[HSE06] GdTiTaO6 (space group P21/c, #14): calculated least direct gap = 4.79 eV
[r2SCAN] IrPt8Zn2Al (space group P4/mmm, #123): volume = 15 Å³/atom
[HSE06] Hf6O11S (space group P21/c, #14): calculated least direct gap = 3.28 eV
[r2SCAN] DyTaO4 (space group C2/c, #15): static dielectric constant = 19; vs experiment: DyTaO4 (M'-type fergusonite, P2/a, P2/c): static permittivity 19.9 (ceramic, 300 K, infrared reflectivity fit)
[r2SCAN+rVV10] LiNi4Zn4GaGe2 (space group Imma): density = 7.69 g/cm³, energy above competing phases = 48 meV/atom, cohesive energy = 3.51 eV/atom, states at Fermi level = 0.34 per eV per atom
[r2SCAN] Y8ZrN11 (space group P4mm, #99): bulk modulus = 140 GPa
[r2SCAN] Li4RhH4 (space group I4/m, #87): volume = 9 Å³/atom; vs experiment: volume 9.18 Å³/atom (diffraction)
[LDA] TbFeSi (space group P4/nmm, #129), compare: mixture (remark: 4f levels left out): volume in LDA = 16.69 Å³ per atom, formation energy in LDA = -0.696 eV per atom